DFT (LDA) gives NaLiS in P42/mmc, #131 (remark: doubtful) a hole eff. mass (directional harmonic avg.) of 0.849 m0.

SevenNet-0+D3(BJ) (machine-learned potential) gives In2Bi2Se5 in P-3m1, #164 a softest optical mode frequency at q = 0 (negative if unstable) of 23.99 cm⁻¹.

HISS gives SrThF6 in Fm-3m, #225 an atomic volume of 25 Å³/atom.

DFT-r2SCAN gives MgNi2Ga in P4/mmm (on the lattice of MgPd2Ga) a mean distance to the closest neighbouring atom of 2.691 Å and a mean distance d_avg of the 12 nearest atoms from the Ni site of 2.795 Å.

GW (G0W0 from PBE) gives Ga3BP3Sb in Amm2, #38 a calculated direct band gap of 1.455 eV.

DFT-r2SCAN gives palmierite-type Ba3Nb2O8 in R-3m, #166 (-3% biaxial strain in the (10-10) plane, other dimensions held) a mean distance to the closest neighbouring atom of 2.001 Å and a longest center-to-vertex distance in the Ba coordination polyhedron of 2.721 Å.

EAM (force field) gives W4Mo3 in R3m, #160 a K_0 of 294 GPa.

r2SCAN+D3(BJ) gives NaRa2O6Br in Fm-3m (on the lattice of NaRa2O6I) a softest optical mode frequency at q = 0 (negative if unstable) of 87.82 cm⁻¹ and a birefringence (n_e − n_o) of 0.000.

DFT-HSE06 gives ZrTaAg in P4/nmm, #129 (remark: without LO-TO splitting) a highest phonon wavenumber at q = 0 (without LO–TO splitting) of 195 cm⁻¹.

TPSS predicts that zinc-blende silicon carbide (remark: doubtful: it includes the strain energy of another functional's geometry) has an energy difference ΔE with respect to the P63mc phase of 0.52 meV/atom.

DFT-r2SCAN gives Y3NO3 in R-3m, #166 a density ρ of 4.959 g cm⁻³, a mean distance to the closest neighbouring atom of 2.242 Å, a lattice parameter along the a axis of 6.791 Å, a lattice parameter c of 16.53 Å and a mean distance between the Y site and its first-shell neighbors of 2.291 Å.

DFT (LDA) gives WRuCu2 in I4/mmm, #139 an atomic volume of 13 Å³/atom.

PET-OMat-S (machine-learned potential) predicts that Rh2Cu3 in I4/mmm, #139 has a modulus of rigidity (Hill average) of 60.20 GPa, an aggregate Young's modulus Y (VRH) of 161.7 GPa, a c11 of 241.2 GPa, a c12 of 125.0 GPa, a c13 of 154.9 GPa and a c33 of 194.2 GPa.

DFT-r2SCAN predicts that BaAuMg2Si in I4mm, #107 has an electronic density of states near the Fermi level (within about 0.2 eV) of 0.380 states/eV per atom, an isotropically averaged Drude plasma energy of 4.168 eV, a bare in-plane plasma frequency ω_p,ab of 3.791 eV, a Drude plasma frequency for light polarized along c of 4.836 eV, a direction-averaged resistivity scaling figure of merit (ρ_0λ) of 19.07 10⁻¹⁶ Ω m² and an in-plane ρλ product of 20.41 10⁻¹⁶ Ω m².

PET-OMat-S (machine-learned potential) gives RuRhPt2Al4 in P4mm, #99 a c44 of 89.75 GPa and a Voigt-Reuss-Hill Poisson ratio ν_VRH of 0.315.

DFT-HSE06 predicts that delafossite silver indium oxide in R-3m, #166 (-3% uniaxial strain along [11-20], other dimensions held) has a calculated direct band gap of 2.582 eV, a strain energy of 8.033 meV/atom and a uniaxial stress σ (positive in tension) of -5.956 GPa. Experiment gives unstrained AgInO2 (3-layer polytype, R-3m) a smallest direct gap of 3.0 eV (powder, diffuse reflectance).

BEEF-vdW gives SiGe in Fmmm, #69 (at 2 GPa) a softest optical mode frequency at q = 0 (negative if unstable) of 112.3 cm⁻¹.

DFT-HSE06 predicts that K2Mg2Si2O7 in P-31m, #162 (at 1.5 GPa) has an atomic volume of 11 Å³/atom.

DFT-PBEsol predicts that Be2CuGaS4 in I-42m has a softest optical mode frequency at q = 0 (negative if unstable) of 125.0 cm⁻¹, an average ε_∞ of 6.736, a long-wavelength index of refraction (isotropic average) of 2.595 and a birefringence (n_e − n_o) of 0.023.

DFT-r2SCAN gives Hf2S in P63/mmc (+1.2% uniaxial strain along [11-20]) a softest optical mode frequency at q = 0 (negative if unstable) of 78.67 cm⁻¹.

DFT-r2SCAN gives TiNbVW in F-43m (remark: without LO-TO splitting) a highest phonon wavenumber at q = 0 (without LO–TO splitting) of 237 cm⁻¹.

DFT-PBEsol predicts that Cu3Zn2Sb in P-3m1, #164 has a softest optical mode frequency at q = 0 (negative if unstable) of 59.69 cm⁻¹.

DFT-PBEsol predicts that manganese metasilicate (MnSiO3) in R-3, #148 has a K_0 of 196 GPa. Experimentally, MnSiO3 (clinopyroxene P21/c) has a bulk modulus of 102 GPa.

PET-MAD-S 1.6 (machine-learned potential) gives MgZnO2 in P4/mmm, #123 (-1.5% uniaxial strain along [110]) a strain energy of 1.439 meV/atom and a uniaxial stress σ (positive in tension) of -3.314 GPa.

DFT-PBEsol gives CaF2-type cobalt disilicide a calculated energy gap of 0.0 eV.

DFT-PBEsol predicts that PbCdSn2Sb4 in I-4, #82 has an electronic density of states near the Fermi level (within about 0.2 eV) of 0.433 states/eV per atom.

DFT-PBEsol gives NiAuCu2 in R3m, #160 a softest optical mode frequency at q = 0 (negative if unstable) of 64.30 cm⁻¹.

DD-PBE0+SOC gives cesium hexachloroniobate(V) (CsNbCl6) in R-3, #148 (at 4 GPa) a calculated direct band gap of 4.157 eV.

DFT-r2SCAN gives Co2RhNi3Cd6 in Immm an E_f of 0.1 eV/atom.

DFT-PBEsol predicts that LaAuSi in P63/mmc, #194 has an atomic volume of 23 Å³/atom.

DFT-HSE06 gives ZnTeO4 in P2/c, #13 (+2.4% biaxial strain in the (010) plane) a lattice parameter along the a axis of 4.834 Å, a lattice constant b of 5.557 Å, a lattice parameter c of 5.158 Å, a density ρ of 6.180 g cm⁻³, a mean distance to the closest neighbouring atom of 1.927 Å and a shortest center-to-vertex distance in the O coordination polyhedron of 1.852 Å.

GFN1-xTB (tight binding) gives PbGe8Si3 in P3m1 (remark: without LO-TO splitting) a highest phonon wavenumber at q = 0 (without LO–TO splitting) of 371 cm⁻¹.